Calculations on δ′-LiAl3 (space group Pm-3m) with vdW-DF-cx yield an a-axis lattice constant of 4.021 Å. In experiments on LiAl3 (Pm-3m), a = 4.01 Å (δ' (L1_2), precipitate in Al-Li alloys).

Calculations on 1T-PtS2 (space group P-3m1, trigonal) with r2SCAN yield an a-axis lattice constant of 3.553 Å and a length of lattice vector c of 5.598 Å. When it is measured, a = 3.544, c = 5.029 Å (CdI2 type).

With PBEsol, we obtain for β-GeS2 (space group P21/c) an a-axis lattice constant of 6.738 Å, a unit-cell parameter b of 16.217 Å, a length of lattice vector c of 11.837 Å and a unit-cell angle β of 90.97 degrees. As measured, GeS2 (P21/c) has a = 6.695, b = 16.037, c = 11.423 Å (monoclinic layered, single crystal, 300 K, single-crystal X-ray diffraction, on the paper's own axes).

With BEEF-vdW, we obtain for blue gold (In2Au) an a-axis lattice constant of 6.806 Å. Measurements on it find a = 6.5 Å (C1 (fluorite or antifluorite type)).

With PBE0, we obtain for FeHoO3 perovskite an a-axis lattice constant of 5.571 Å, a unit-cell parameter b of 7.588 Å and a length of lattice vector c of 5.247 Å. Experimentally, it has a = 5.283, b = 5.591, c = 7.61 Å (orthorhombic GdFeO3-type perovskite, 300 K, Pbnm setting, powder XRD, on the paper's own axes).

With AM05, we obtain for HoRh (space group Pm-3m) an a-axis lattice constant of 3.355 Å. Experiment gives it a = 3.377 Å (CsCl type, 298 K).

With PBEsol, we obtain for zinc-blende InP (space group F-43m) an a-axis lattice constant of 5.878 Å. Experiment gives it a = 5.87 Å (300 K).

With HSEsol, we obtain for CaI2 (space group P-3m1) an a-axis lattice constant of 4.462 Å and a length of lattice vector c of 7.151 Å. As measured, it has a = 4.48 Å (CdI2 type).